Formula & Symmetry & System & Method & Remark & Result & experimental value \\
\hline
Na2TlInBr4 & Imma & - & HSE06 & - & calculated lowest direct bandgap 3.748 eV; hole eff. mass (directional harmonic avg.) 1.796 mₑ & - \\
Pd10Au2SeS & I4/mmm & - & mTASK & - & DOS near E$_{F}$ (about ±0.4 eV) 0.567 states/eV per atom & - \\
AuNCO & Pm & on the lattice of AgNCO & rev-vdW-DF2 & - & median ħω of optical transitions 2.792 eV & - \\
TaCoNi2O6 & R3 & - & HSE06 & - & largest single-site spin moment (m$_{max}$) 3.133 Bohr magnetons & - \\
MoGa intermetallic & No. 62 & - & r²SCAN & - & DOS near E$_{F}$ (about ±0.2 eV) 0.947 states/eV per atom; relative energy vs. the I41/amd polymorph 5.81 meV per atom & - \\
MoN & Pm-3m & - & PBEsol & - & K$_{0}$ 338 GPa & MoN (δ, hexagonal): bulk modulus = 345 GPa \\
Ag$_{3}$Zn$_{6}$Ga$_{2}$BO$_{12}$ & No. 23 & - & HSEsol & - & calculated lowest direct bandgap 1.560 eV & - \\
BeCdHgSe$_{3}$ (beryllium cadmium mercury selenide) & No. 8 & - & LDA & - & hole eff. mass (directional harmonic avg.) 0.116 mₑ & - \\
Sr$_{2}$RuRhO$_{6}$ (strontium ruthenium rhodium oxide) & No. 148 & - & HSE06 & doubtful & calculated energy gap 1.31 eV & - \\
Co2Pt2Ni3 & R-3m & - & PBEsol & - & net magnetic moment μ 0.85 Bohr magnetons per atom & - \\
CsCl-type cesium bromide & - & - & PBEsol & - & calculated lowest direct bandgap 4.425 eV & band gap = 7.3 eV \\
Ba$_{2}$BiTaO$_{6}$ (barium bismuth tantalum oxide) & No. 148 & at 6 GPa & rev-vdW-DF2 & - & average electron effective mass 0.50 mₑ & - \\
magnesium metagermanate (MgGeO$_{3}$) & No. 155 & - & r2SCAN+rVV10 & doubtful & hole eff. mass (directional harmonic avg.) 2.586 mₑ & - \\
La2BiAs & P4/mmm & - & r²SCAN & - & unit cell dimension a 4.553 Å; unit cell dimension c 6.444 Å; calculated density 6.981 g cm⁻³; mean nearest-neighbor separation 3.220 Å; shortest As–X distance (X in the first shell) 3.220 Å; longest center-to-vertex distance in the As coordination polyhedron 3.222 Å & - \\
C$_{3}$H$_{20}$N$_{4}$S$_{10}$ & No. 42 & at 1 GPa & HSE06+D3(BJ) & - & calculated lowest direct bandgap 2.537 eV & - \\
RuNiAu$_{5}$Al intermetallic & No. 25 & - & r²SCAN & - & enthalpy of formation 0.08 eV atom⁻¹ & - \\
Ru$_{5}$RhPt$_{2}$ intermetallic & No. 156 & - & optB88-vdW & - & calculated energy gap 0.00 eV & - \\
Pb$_{4}$CdTe$_{5}$ (lead cadmium telluride) & No. 71 & - & LDA & doubtful: it includes the strain energy of another functional's geometry & enthalpy of formation -0.32 eV atom⁻¹ & - \\
MoCu intermetallic & No. 221 & - & EAM (force field) & - & average volume per atom 14.2 Å3/atom & - \\
Zn2Pb3SnS6 & P3m1 & - & TM & doubtful: it includes the strain energy of another functional's geometry & enthalpy of formation -0.51 eV atom⁻¹ & - \\
AlGaS$_{2}$Te & No. 25 & - & r²SCAN & - & hole eff. mass (directional harmonic avg.) 1.927 mₑ & - \\
Ru7Co & P-6m2 & - & PBEsol & - & average volume per atom 13.0 Å3/atom & - \\
Ta$_{3}$WC$_{4}$ (tantalum tungsten carbide) & No. 221 & - & r²SCAN & - & average volume per atom 11.0 Å3/atom & - \\
TaTi$_{2}$S$_{2}$Se$_{4}$ & No. 8 & using the TaSn$_{2}$S$_{2}$Se$_{4}$ cell parameters & PBEsol & - & net magnetic moment μ 0.09 Bohr magnetons per atom & - \\